Simulation summary

Compound & Space group & System & expt. & Theory & Remark & top zone-centre optical mode [cm⁻¹] \\
\hline
Hg₂STe & P3m1 & +2% uniaxial strain along [0001], other dimensions held & - & PET-OMat-S (machine-learned potential) & without LO-TO splitting & 211 \\
Ti3VSi8 & Amm2 & - & - & PET-OMat-S (machine-learned potential) & without LO-TO splitting & 455 \\
MgCdZn2S4 & P3m1 & - & - & MACE-MPA-0 (machine-learned potential) & without LO-TO splitting & 345 \\
Ni₂ThGe₂ & I4/mmm & +1.5% biaxial strain in the (001) plane, other dimensions held & - & r²SCAN & without LO-TO splitting & 234 \\
WTe₂ (tungsten(IV) telluride) & - & freestanding sheet & - & revPBE & without LO-TO splitting & 237 \\
GaInSb₂ & P3m1 & - & - & PET-OMat-S+D3(BJ) (machine-learned potential) & without LO-TO splitting & 200 \\
α-quartz BeF2 & P3121 & - & - & GGA-PBE & without LO-TO splitting & 847 \\
marcasite-type RuSb2 & Pnnm & +1.5% biaxial strain in the (100) plane & - & PET-OMat-S (machine-learned potential) & without LO-TO splitting & 227 \\
Hg₂SeTe & P3m1 & +1% uniaxial strain along [11-20] & - & Stillinger-Weber (force field) & without LO-TO splitting & 206 \\
AlGa₄P₅ & R3m & - & - & SevenNet-0+D3(BJ) (machine-learned potential) & without LO-TO splitting & 392 \\
Ag₂LiSb & Fm3̄m & - & - & PET-MAD-S 1.6 (machine-learned potential) & without LO-TO splitting & 215 \\
TaNbW2 & F-43m & - & - & r²SCAN & without LO-TO splitting & 236 \\
alpha-zirconium & P6₃/mmc & - & - & GGA-PBEsol & without LO-TO splitting & 160 \\
AgSbSeTe & P3m1 & +2% biaxial strain in the (0001) plane & - & MACE-MPA-0 (machine-learned potential) & without LO-TO splitting & 134 \\
GeBi₂Te₄ & R3̄m & - & highest zone-centre phonon = 152 cm⁻¹ (single crystal, 300 K, Raman scattering) & optB88-vdW & without LO-TO splitting & 151 \\
AlGa₂N₃ & R3 & +2.4% biaxial strain in the (0001) plane, other dimensions held & - & GGA-PBE & without LO-TO splitting & 647 \\
L12 TiCo3 & Pm-3m & - & - & PET-OMat-S (machine-learned potential) & without LO-TO splitting & 289 \\
Zn₂Hg₃Se₂Te₃ & R3m & - & - & PET-OMAD-S (machine-learned potential) & without LO-TO splitting & 213 \\
ZrGeO₄ (zirconium orthogermanate) & P4/nbm & - & ZrGeO4 (I41/a): highest zone-centre phonon = 802 cm⁻¹ (powder, Raman spectroscopy) & rigid-ion Morse (force field) & without LO-TO splitting & 942 \\
MoMg₂P₂F & P6̄m2 & - & - & PET-MAD-S 1.6 (machine-learned potential) & without LO-TO splitting & 607 \\
O3-type sodium thiochromite & - & -3% biaxial strain in the (0001) plane & - & MACE-MPA-0 (machine-learned potential) & without LO-TO splitting & 314 \\
Ru₂Sr₃S₇ & C2/m & - & - & PET-OMat-S (machine-learned potential) & without LO-TO splitting & 385 \\
Ir8GeSi7 & Cm & - & - & MACE-MPA-0 (machine-learned potential) & without LO-TO splitting & 436 \\
D022 TaAl3 & I4/mmm & +2% uniaxial strain along [001] & - & EAM (force field) & without LO-TO splitting & 283 \\
MoSe₂ (molybdenum(IV) selenide) & - & freestanding sheet, on the lattice of NbSe2 & - & PET-OMat-S (machine-learned potential) & without LO-TO splitting & 328 \\
AlV & P6̄m2 & - & - & GGA-PBEsol & without LO-TO splitting & 367 \\
CuAu-ordered AlGaN₂ & P4̄m2 & -2% uniaxial strain along [001] & - & PET-OMat-S (machine-learned potential) & without LO-TO splitting & 672 \\
FeSi-type RuSi & P213 & +0.75% biaxial strain in the (001) plane & - & r²SCAN & without LO-TO splitting & 443 \\
ZrHf₂S₆ & R3̄ & - & - & vdW-DF-cx & without LO-TO splitting & 329 \\
Ta₃SbS₁₀ & Pm & - & - & MACE-MPA-0+D3(BJ) (machine-learned potential) & doubtful: it relaxed to a cell whose proportions differ from the given one's by over 8%; without LO-TO splitting & 402 \\
NaSbO3 & Pm-3m & - & - & MACE-MPA-0 (machine-learned potential) & without LO-TO splitting & 716 \\
Sr2SbH & P4/mmm & on the lattice of Sr2SbF & - & SevenNet-l3i5 (machine-learned potential) & without LO-TO splitting & 480 \\